formula, space group, case, functional, remark, calculated electronic band gap [eV], observed
Ba₂CaAu, #160, "(11-20) face, slab thickness = 8.9 Å", HSE06 hybrid DFT, -, 0.0, -
CsBH₄ (cesium borohydride), #216, "(001) face, slab thickness = 7.2 Å", HLE17, -, 7.0, -
SrCaZnS3, Cmcm, -, r2SCAN meta-GGA, -, 2.9, -
BaMn₂Bi₂, #11, -, HSE06 hybrid DFT, not the ground state; doubtful: it relaxed to a cell whose proportions differ from the given one's by over 8%, 0.0, -
EuC₂ (europium dicarbide), #139, "(100) face, slab thickness = 3.8 Å", SCAN+rVV10, -, 0.0, -
Y6GaSb2, P-62m, -, SG4, -, 0.0, -
RbAlS₂, #15, -, TASK, -, 5.8, -
ordered Ga₂S₁.₅Te₁.₅, #8, "nanosheet, 1L", rVV10, -, 0.0, -
stishovite (silica), #136, "(100) face, slab thickness = 8.4 Å", HSE06@PBE, -, 6.7, "bulk SiO2 (P42/mnm): optical gap 8.75 eV (single crystal, 290 K, optical absorption threshold)"
LiLa₂NbO₆, #14, "(010) face, slab thickness = 5.8 Å", HISS, -, 5.3, -
CoTeBr, #59, "nanosheet, number of layers: 2", HSE06 hybrid DFT, -, 0.0, -
MnCoO₄, #12, -, MGGAC, -, 0.8, -
AuSb, #62, "(001) face, slab thickness = 11.2 Å", HSE06 hybrid DFT, -, 0.0, -
CuCd₂InS₄, #121, -, r2SCAN meta-GGA, -, 0.6, -
RbCaBrI₂, #11, -, r2SCAN+SOC, -, 4.2, -
NbCuAl, #107, "(100) face, slab thickness = 8.6 Å", HISS, -, 0.0, -
SrCd2, Imma, -, r2SCAN meta-GGA, -, 0.0, -
Sb₂SeTe₂, #12, -, DFT-LDA, -, 0.0, "Sb2SeTe2 (alloy, R-3m): band gap 0.42 eV (98 K, FTIR)"